Simulation summary

Formula & Symmetry & Case & Theory & Result & experiment \\
\hline
hexagonal KSnP & P63mc & constrained to the KSnAs lattice & PET-OMAD-S+D3(BJ) (machine-learned potential) & single-crystal elastic constant C44 18.46 GPa; Poisson's ratio (Voigt–Reuss–Hill average) 0.222; longitudinal wave speed cL in a polycrystal 3.623 km/s; polycrystalline shear wave velocity 2.166 km/s; θD^el 232.3 K & - \\
ilmenite-type MgSnO3 & R-3 & - & rigid-ion Morse (force field) & single-crystal elastic constant C44 53.87 GPa; Poisson's ratio (Voigt–Reuss–Hill average) 0.301; longitudinal wave speed cL in a polycrystal 6.606 km/s; polycrystalline shear wave velocity 3.525 km/s; θD^el 520.1 K & - \\
L10 FePt & P4/mmm & - & EAM (force field) & single-crystal elastic constant C44 87.69 GPa & - \\
trigonal In5GaAs6 & P31m & - & PET-OMAD-S (machine-learned potential) & single-crystal elastic constant C44 21.93 GPa; Poisson's ratio (Voigt–Reuss–Hill average) 0.297; empirically estimated Vickers hardness 3.848 GPa; longitudinal wave speed cL in a polycrystal 3.987 km/s; polycrystalline shear wave velocity 2.143 km/s; θD^el 236.7 K & - \\
tetragonal SnSi9 & I-4m2 & constrained to the GeSi9 lattice & PET-OMAD-S (machine-learned potential) & single-crystal elastic constant C44 51.33 GPa & - \\
Mg3CdZn2Te6 & P3m1 & - & PET-OMat-S (machine-learned potential) & single-crystal elastic constant C44 12.50 GPa; Poisson's ratio (Voigt–Reuss–Hill average) 0.326; longitudinal wave speed cL in a polycrystal 3.518 km/s; polycrystalline shear wave velocity 1.788 km/s; θD^el 185.6 K & - \\
InAlN2 & P3m1 & - & PET-OMAD-S (machine-learned potential) & single-crystal elastic constant C44 58.79 GPa & - \\
trigonal In4Se3S & P3m1 & - & MACE-MPA-0+D3(BJ) (machine-learned potential) & single-crystal elastic constant C44 8.95 GPa & - \\
beta-indium(II) selenide & P63/mmc & - & PET-OMAD-S+D3(BJ) (machine-learned potential) & single-crystal elastic constant C44 7.37 GPa; Poisson's ratio (Voigt–Reuss–Hill average) 0.321 & - \\
W (wolfram) & - & - & LAK & single-crystal elastic constant C44 139.8 GPa; Poisson's ratio (Voigt–Reuss–Hill average) 0.286; longitudinal wave speed cL in a polycrystal 5.200 km/s; polycrystalline shear wave velocity 2.845 km/s; θD^el 373.6 K & C44 = 151.4 GPa (bcc, single crystal, 298 K), Poisson's ratio = 0.284 (bcc), longitudinal speed of sound = 5174 m/s, transverse speed of sound = 2.88 km/s, Debye temperature = 310 K (bcc, 298 K) \\
B2 ScRu & Pm-3m & - & r2SCAN & single-crystal elastic constant C44 45.08 GPa; Tm 1903 K; Poisson's ratio (Voigt–Reuss–Hill average) 0.334; longitudinal wave speed cL in a polycrystal 5.542 km/s; polycrystalline shear wave velocity 2.765 km/s; θD^el 363.8 K & melting point = 2033 K (thermal analysis and Pirani-Alterthum method) \\
rhombohedral Y2ScBiO6 & R3 & - & SevenNet-0 (machine-learned potential) & single-crystal elastic constant C44 52.84 GPa; Poisson's ratio (Voigt–Reuss–Hill average) 0.342; longitudinal wave speed cL in a polycrystal 5.767 km/s; polycrystalline shear wave velocity 2.828 km/s; θD^el 386.1 K & - \\